Simulation summary

| crystal | symmetry | case | method | result | observed |
|---|---|---|---|---|---|
| orthorhombic CrWB8 | Pmn21 | at 12 GPa | rSCAN | N(E) within ~0.4 eV of EF 0.098 states/eV per atom | - |
| Hf4CoP | P4/mcc | -2.25% uniaxial strain along [001], other dimensions held | LAK | N(E) within ~0.4 eV of EF 0.835 states/eV per atom | - |
| monoclinic Al2TaC2 | C2/m | C2/m order | HSE06 | N(E) within ~0.4 eV of EF 0.236 states/eV per atom | - |
| orthorhombic HfZr3Mo2Si4 | Immm | - | PBEsol | N(E) within ~0.4 eV of EF 0.398 states/eV per atom; E − E(Amm2 ordering) 0.208 meV per atom | - |
| triclinic Mn5FePt2Ni8 | P-1 | -1% biaxial strain in the (001) plane | HSEsol | N(E) within ~0.4 eV of EF 0.310 states/eV per atom; near-EF spin polarization -34.46 %; largest atomic spin magnetic moment 3.917 μ_B | - |
| orthorhombic CrRhNi2 | F222 | +2.4% biaxial strain in the (001) plane, other dimensions held | LDA | N(E) within ~0.4 eV of EF 1.421 states/eV per atom; largest atomic spin magnetic moment 1.363 μ_B | - |
| orthorhombic Au7AgCuSn3 | Imm2 | +2.4% uniaxial strain along [010] | HISS | N(E) within ~0.4 eV of EF 0.253 states/eV per atom | - |
| hexagonal Sr3Ta2O3S4 | P63 | - | r2SCAN | N(E) within ~0.4 eV of EF 0.263 states/eV per atom | - |
| triclinic Hf4CN2 | P1 | P1 order with 75% unlike pairs | r2SCAN | N(E) within ~0.4 eV of EF 0.278 states/eV per atom; E − E(C2/m ordering) -21.26 meV per atom | - |
| NbSn4 | I-42m | on the lattice of VSn4 | LDA | N(E) within ~0.4 eV of EF 0.632 states/eV per atom | - |
| tetragonal Ca2CrO4 | I4/mmm | no spin | MS1 | N(E) within ~0.4 eV of EF 0.460 states/eV per atom; energy relative to the FM-initialized state 927.4 meV per Cr atom | - |
| monoclinic Ga8N4P2SbAs | Cm | - | PBEsol | N(E) within ~0.4 eV of EF 0.146 states/eV per atom | - |
| orthorhombic V6Cr2Mo3In | Immm | - | HSE06 | N(E) within ~0.4 eV of EF 0.548 states/eV per atom | - |
| hexagonal Nb4GaC3 | P63/mmc | - | TM | N(E) within ~0.4 eV of EF 0.314 states/eV per atom | - |
| orthorhombic FeCdGa5 | Ama2 | on the lattice of FeAl5Cd | optPBE-vdW | N(E) within ~0.4 eV of EF 0.446 states/eV per atom | - |
| trigonal InAl5P3Sb3 | P3m1 | - | r2SCAN-L | N(E) within ~0.4 eV of EF 0.054 states/eV per atom | - |
| hexagonal Sb3Te4 | P63/m | on the lattice of Sb3Se4 | HSEsol | N(E) within ~0.4 eV of EF 0.382 states/eV per atom | - |
| tetragonal Hf6Zn4InPb | I4/mmm | - | PBEsol | N(E) within ~0.4 eV of EF 0.730 states/eV per atom | - |
| tetragonal CrIr2Ni9 | P4/mmm | on the lattice of CrFe2Ni9 | OFR2 | N(E) within ~0.4 eV of EF 1.532 states/eV per atom; near-EF spin polarization 12.70 %; largest atomic spin magnetic moment 2.380 μ_B | - |
| tetragonal Sr7Bi3O2 | I4/mmm | - | vdW-DF-C09 | N(E) within ~0.4 eV of EF 0.408 states/eV per atom | - |
| RuPN | Cm | - | PBEsol | N(E) within ~0.4 eV of EF 0.253 states/eV per atom; E − E(Pmn21 ordering) 52.74 meV per atom | - |
| NiPt | Pmma | at 9 GPa | r2SCAN | N(E) within ~0.4 eV of EF 1.018 states/eV per atom; near-EF spin polarization -59.36 %; largest atomic spin magnetic moment 0.940 μ_B | Ni0.5Pt0.5 (alloy, Fm-3m) at ambient pressure: ordered moment = 0.28 μB (for Ni, magnetic diffuse neutron scattering) |
| monoclinic WReS2Te2 | Cm | at 6 GPa | HSE06+D3(BJ) | N(E) within ~0.4 eV of EF 0.122 states/eV per atom | - |
| tetragonal PtSiGe | P42/mmc | - | PBEsol | N(E) within ~0.4 eV of EF 0.360 states/eV per atom; E − E(P4/nmm ordering) 36.84 meV per atom | - |
| polydymite (trinickel tetrasulfide) | - | at 12 GPa | WC | N(E) within ~0.4 eV of EF 0.585 states/eV per atom | - |
| rhombohedral Hf2Nb2WC5 | R3m | at 1.5 GPa | PBEsol | N(E) within ~0.4 eV of EF 0.291 states/eV per atom | - |
| tetragonal NpNi2Si2 | I4/mmm | +1.5% biaxial strain in the (110) plane | mBEEF | N(E) within ~0.4 eV of EF 0.924 states/eV per atom; near-EF spin polarization -8.04 %; largest atomic spin magnetic moment 3.421 μ_B | - |
| tetragonal Fe2InSi | P4/mmm | spins ferromagnetic | HSE06 | N(E) within ~0.4 eV of EF 0.369 states/eV per atom; near-EF spin polarization -54.99 %; largest atomic spin magnetic moment 2.275 μ_B | - |
| tetragonal LaMn2Si2C | P4/mmm | spins ferromagnetic | BLYP | N(E) within ~0.4 eV of EF 0.773 states/eV per atom; near-EF spin polarization -8.46 %; largest atomic spin magnetic moment 0.317 μ_B | - |
| monoclinic Au2GeO3 | P21/m | - | r2SCAN+D3(BJ) | N(E) within ~0.4 eV of EF 0.139 states/eV per atom | - |
| tetragonal Sc2MnAgC | P4/mmm | +2.25% shear strain between [001] and [110] | BLYP | N(E) within ~0.4 eV of EF 0.740 states/eV per atom; largest atomic spin magnetic moment 2.316 μ_B; E_strain 1.282 meV per atom; shear stress τ 1.083 GPa | - |
| rhombohedral PuCo3 | R-3m | - | r2SCAN | N(E) within ~0.4 eV of EF 1.621 states/eV per atom; near-EF spin polarization -10.03 %; largest atomic spin magnetic moment 4.351 μ_B | - |